First-principles data

With r2SCAN, we obtain for RuMgGe$_{2}$ (space group Cmcm) a V/N of 15.9 Å^3/atom.

Calculations on C$_{6}$H$_{12}$O (space group Pc) with r²SCAN+rVV10 yield a V/N of 7.4 Å^3/atom. When C6H12O (Pc) is measured, the volume is 7.78 Å³/atom (2 K, diffraction).

Calculations on Ga$_{3}$IrCo$_{2}$Hf$_{3}$ (space group P$\bar{6}$2m) with r2SCAN yield a V/N of 15.7 Å^3/atom.

With r²SCAN+rVV10, we obtain for KCaGeBr5 (space group C2/c) a V/N of 34.0 Å^3/atom.

With r²SCAN+rVV10, we obtain for BiP (space group C2/m) a V/N of 27.1 Å^3/atom.

With r2SCAN, we obtain for Al$_{3}$CuScY$_{2}$Ge$_{2}$ (space group Amm2) a V/N of 18.8 Å^3/atom.

Calculations on In$_{4}$AuBa$_{2}$Ge$_{3}$ (space group P$\bar{4}$m2) with r2SCAN yield a V/N of 27.0 Å^3/atom.

With r2SCAN, we obtain for Rh$_{6}$Ni$_{2}$Nb (space group C2/m) a V/N of 13.5 Å^3/atom.

Calculations on Ba$_2$Au$_6$ZnSn (space group C2/m) with r2SCAN yield a V/N of 25.9 Å^3/atom.

With r2SCAN, we obtain for AlMgSr (space group Imma) a V/N of 27.0 Å^3/atom.

Calculations on HgAgKBr$_{4}$ (space group P2$_{1}$/m) with r²SCAN+rVV10 yield a V/N of 30.4 Å^3/atom.

With r2SCAN, we obtain for TaNb2Zn (space group P4/mmm) a V/N of 17.0 Å^3/atom.

Calculations on GaAu$_{3}$Ag$_{4}$ (space group Immm) with r2SCAN yield a V/N of 17.3 Å^3/atom.

With r2SCAN, we obtain for PtNi$_{4}$Y (space group F$\bar{4}$3m) a V/N of 13.5 Å^3/atom.

Calculations on Tl$_{4}$LiNa$_{3}$Br$_{8}$ (space group R$\bar{3}$m) with r²SCAN+rVV10 yield a V/N of 29.7 Å^3/atom.

With r²SCAN+rVV10, we obtain for K2InPuBr6 (space group P21/c) a V/N of 35.2 Å^3/atom.